formula; symmetry; system; theory; mean atomic volume [Å^3/atom]; experiment
tetragonal LaMn2Ge2; I4/mmm; (001) biaxial strain, ε = -3%; MACE-MPA-0 (machine-learned potential); 18.2; -
orthorhombic SiS2; Ibam; -; PET-OMAD-S+D3(BJ) (machine-learned potential); 22.2; volume 24.96 Å³/atom (diffraction)
trigonal LaYO3; P3m1; (10-10) biaxial strain, ε = +3%; MACE-MPA-0+D3(BJ) (machine-learned potential); 15.3; -
Ni3AgCu2Bi2; Pmm2; -2.4% uniaxial strain along [010]; PBE; 16.2; -
orthorhombic HfTiO4; Pmn2_1; 2 GPa; PBEsol; 11.3; -
tetragonal HfNiSi2; P4/mmm; -; PBEsol; 13.9; -
SmSI-type HfNCl; -; (0001) biaxial strain, ε = +1.5%; PBE+D3(BJ); 17.2; -
Li2TaNbO6; R-3; -1.2% biaxial strain in the (0001) plane; PBEsol; 10.4; -
L12 Fe3Ga; Pm-3m; -; SevenNet-l3i5 (machine-learned potential); 12.2; volume 12.67 Å³/atom (diffraction)
tetragonal SnPb2S3; I4/mmm; under uniaxial strain of -1.5% in the [001] direction; LDA; 23.7; -
HfTiSi2; P21/m; +2.4% biaxial strain in the (001) plane; r2SCAN; 16.4; -
orthorhombic Hf2ZrNbO8; Pmm2; -; MACE-MPA-0 (machine-learned potential); 11.3; -
hexagonal Ca2Y2CBi2; P-6m2; -; PET-MAD-S 1.6 (machine-learned potential); 30.2; -
Cs4Si3Se3; Fmm2; -; PET-OMAD-S (machine-learned potential); 36.0; -
cubic Fe; Fm-3m; (001) biaxial strain, ε = +0.8%; PET-OMAD-S (machine-learned potential); 9.9; unstrained Fe (Im-3m): volume 11.64 Å³/atom (10 K, diffraction)
Ca2TeSe; P4mm; P4mm order with 33% unlike pairs; PBE+D3(BJ); 28.4; -
monoclinic Si4C; Cm; (0001) biaxial strain, ε = +0.5%; r2SCAN; 16.1; -
tetragonal PbSnO2; P4mm; -; PBEsol+D3(BJ); 17.5; -
rock-salt SrTe; Fm-3m; -; PBE; 38.0; -
tetragonal V2S5; I4/mmm; -; PBE; 29.3; -
tetragonal YMnBi2; I4/mmm; (100) biaxial strain, ε = +1.5%; PBE; 26.5; -
L12 Ni3Fe; Pm-3m; (110) biaxial strain, ε = +1.6%; EAM (force field); 10.6; unstrained Ni3Fe (Pm-3m): volume 11.14 Å³/atom (diffraction)
tetragonal Pt3Cu2Hg3; P4mm; (001) biaxial strain, ε = +0.5%; PBEsol; 16.3; -
cubic MgAg2Cd; Fm-3m; -; PBEsol; 17.9; volume 18.29 Å³/atom (diffraction)
trigonal Ga5AlAs6; P3m1; -; PBE; 23.7; -
hexagonal Ba3SrNb2O9; P6_3/mmc; 6 GPa; CHGNet 0.3.0 (machine-learned potential); 16.2; Ba3SrNb2O9 (P63/mmc) at ambient pressure: volume 16.33 Å³/atom (diffraction)
tetragonal Pb2SnS2Se; I4mm; under uniaxial strain of +1.5% in the [100] direction; r2SCAN+rVV10; 26.7; -
rhombohedral Hg2SSe; R3m; -; optB86b-vdW+U; 28.1; -
tetragonal SrPbTi2O6; I-42m; 12 GPa; PBEsol; 11.3; -
tetragonal FeRu; P4/nmm; -; PBEsol; 12.2; -
trigonal WHf2SiO8; P3m1; -; optB88-vdW; 25.5; -
tetragonal As2O3; P4_2/mcm; -; PET-MAD-S 1.6 (machine-learned potential); 12.5; As2O3 (P21/c): volume 15.41 Å³/atom (diffraction)